We ran PBE on CoMoSi4 (Cmmm, No. 65) and found that its volume is 13.0 Å³ per atom. When Se (C2/m, No. 12) is calculated with r2SCAN+rVV10, the volume is 22.6 Å³ per atom. Measurements on Se (P21/c) find a volume of 29.25 Å³/atom (150 K, diffraction). We ran PBE on LiAgMn2O4 (P2/m, No. 10) (AFM, alternating (001) planes) and found that its volume is 11.1 Å³ per atom. When GaBSb2 (R3m, No. 160) is calculated with PBE, the volume is 23.9 Å³ per atom. When YSc3AlN5 (Imm2, No. 44) (biaxially strained by +1.2% in the (010) plane) is calculated with PBEsol, the volume is 11.5 Å³ per atom. When PtRhCu2 (C2/m, No. 12) is calculated with SevenNet-0 (machine-learned potential), the volume is 13.7 Å³ per atom. When Pb2ZrSnO6 (I4mm, No. 107) (biaxially strained by -0.5% in the (001) plane) is calculated with MACE-MPA-0 (machine-learned potential), the volume is 14.6 Å³ per atom. When Ag3Pd3Sn2 (Pm, No. 6) is calculated with PBEsol, the volume is 16.7 Å³ per atom. We ran PBE on ordered CdS0.875Se0.125 (P3m1, No. 156) and found that its volume is 26.3 Å³ per atom. We ran PBE on CSi2 (C2/m, No. 12) (biaxially strained by -1.6% in the (100) plane) and found that its volume is 13.1 Å³ per atom. We ran PBE on Mg3GaC (Pm-3m) and found that its volume is 17.5 Å³ per atom. We ran r2SCAN on zinc-blende SiGe (F-43m) and found that its volume is 21.3 Å³ per atom. We ran PW91 on Ni3Si (Pm-3m) and found that its volume is 10.8 Å³ per atom. We ran rev-vdW-DF2 on Ge2As2Te5 (P-3m1, No. 164) (+2% strain applied along the [11-20] axis) and found that its volume is 27.8 Å³ per atom. We ran PBE+U on Mn3Ni4AgO12 (R-3) and found that its volume is 9.9 Å³ per atom. We ran PBE on Sn5Sb (Cm) and found that its volume is 28.6 Å³ per atom. We ran PET-OMAD-S (machine-learned potential) on Pb3Ge7 (R3m, No. 160) and found that its volume is 28.1 Å³ per atom. We ran PET-OMat-S (machine-learned potential) on Hf3Zr3Al2N2 (Amm2) (+2.4% biaxial strain in the (100) plane) and found that its volume is 17.7 Å³ per atom. We ran PBE on SnGeSi2O8 (Immm, No. 71) and found that its volume is 9.6 Å³ per atom. We ran PBEsol on In3GaSbAs3 (Pmm2, No. 25) and found that its volume is 28.3 Å³ per atom. When ZnGeN2 (R3m, No. 160) is calculated with PBEsol, the volume is 11.5 Å³ per atom. In the lab, ZnGeN2 (Pna21) shows a volume of 11.40 Å³/atom (diffraction). When Pb2HfSnO6 (P4/mmm, No. 123) (under an applied pressure of 8 GPa) is calculated with SevenNet-l3i5 (machine-learned potential), the volume is 13.5 Å³ per atom. When RuSi2 (Fm-3m) is calculated with WC, the volume is 15.0 Å³ per atom. When MoVS3Te (P3m1, No. 156) is calculated with PBE+D3(BJ), the volume is 18.3 Å³ per atom. We ran PBEsol on TiW3 (C2/m, No. 12) and found that its volume is 15.6 Å³ per atom. When TaCu2Al (P4mm) is calculated with PBE, the volume is 14.2 Å³ per atom. We ran EDIP (force field) on 4H-SiC (initial structure: P63mc) and found that its volume is 10.4 Å³ per atom. Experiment gives SiC (R3m) a volume of 10.36 Å³/atom (diffraction). When ordered In0.75Ga0.25N (P3m1, No. 156) is calculated with PET-MAD-S 1.6 (machine-learned potential), the volume is 14.5 Å³ per atom. When PbTiO2S (Amm2) (at 8 GPa) is calculated with revTPSS, the volume is 14.6 Å³ per atom. We ran PET-OMat-S (machine-learned potential) on Co2Pd2SiGe (P3m1, No. 156) (-1.5% strain applied along the [0001] axis) (remark: doubtful: it relaxed to a cell whose proportions differ from the given one's by over 8%) and found that its volume is 13.5 Å³ per atom. We ran revPBE on NiRu2Zn (P4/mmm, No. 123) and found that its volume is 13.4 Å³ per atom. We ran r2SCAN on niggliite (PtSn) (-3% strain applied along the [11-20] axis) and found that its volume is 20.2 Å³ per atom. In the lab, unstrained PtSn (P63/mmc) shows a volume of 19.78 Å³/atom (diffraction).